GFN1-xTB (tight binding) run on Mo2S7SeW2 [P1] (remark: doubtful: it relaxed to a cell whose proportions differ from the given one's by over 8%) finished: bulk elastic modulus = 57 GPa
DFT (PBEsol) run on AlGa3PSb3 [Pmm2] finished: bulk elastic modulus = 58 GPa
DFT (PBEsol) run on As5Ti4 [I4/m] finished: bulk elastic modulus = 99 GPa
PET-OMAD-S+D3(BJ) (machine-learned potential) run on Cl5H2In [P1] finished: bulk elastic modulus = 7 GPa
PET-OMat-S (machine-learned potential) run on AsBi2SbSr4Zn2 [Cm] finished: bulk elastic modulus = 31 GPa
MACE-MPA-0 (machine-learned potential) run on Al3Ga2Se8 [C2/m] finished: bulk elastic modulus = 51 GPa
r2SCAN meta-GGA run on Cl6IrK2Li [I4/m] finished: bulk elastic modulus = 28 GPa
r2SCAN meta-GGA run on PRhSe [P213] finished: bulk elastic modulus = 159 GPa
DFT (PBEsol) run on NbPdGe [I4mm] finished: bulk elastic modulus = 184 GPa
MACE-MPA-0 (machine-learned potential) run on Sc2TaC2 [C2/c] finished: bulk elastic modulus = 143 GPa
PET-OMAD-S (machine-learned potential) run on Al2Ga2Sb2SnTe [C2] finished: bulk elastic modulus = 45 GPa
DFT (PBEsol) run on CrGaO8V2 [C2/m] finished: bulk elastic modulus = 104 GPa
DFT (PBEsol) run on yavapaiite-type BaGeO8P2 finished: bulk elastic modulus = 78 GPa
PET-MAD-S 1.6 (machine-learned potential) run on In5AlP4As2 [P3m1] finished: bulk elastic modulus = 65 GPa
PET-OMat-S (machine-learned potential) run on TaNbS2 [P-31m] finished: bulk elastic modulus = 183 GPa
rVV10 run on NbVS3Te [P3m1] finished: bulk elastic modulus = 49 GPa
PET-OMAD-S (machine-learned potential) run on BaMgS2 [Pnma] finished: bulk elastic modulus = 43 GPa
DFT (PBEsol) run on AlO3Y [R32] finished: bulk elastic modulus = 182 GPa; vs observed: AlO3Y (Pnma): bulk modulus 192 GPa (isothermal equation of state from diffraction to 8.8 GPa)
HSE06+D3(BJ) run on In2Ga2STe2Se [Pm] finished: bulk elastic modulus = 31 GPa
DFT (PBEsol) run on AcBr2I [Cmcm] finished: bulk elastic modulus = 33 GPa
r2SCAN meta-GGA run on beta-MoSi2 [P6222] finished: bulk elastic modulus = 222 GPa; vs observed: MoSi2 (I4/mmm): bulk modulus 210 GPa
DFT (PBEsol) run on AsRuTa [F-43m] finished: bulk elastic modulus = 210 GPa
DFT (PBEsol) run on O2SiSnSr6 [Fm-3m] finished: bulk elastic modulus = 51 GPa
PET-OMat-S (machine-learned potential) run on Be2Cd2S3Se [P3m1] finished: bulk elastic modulus = 60 GPa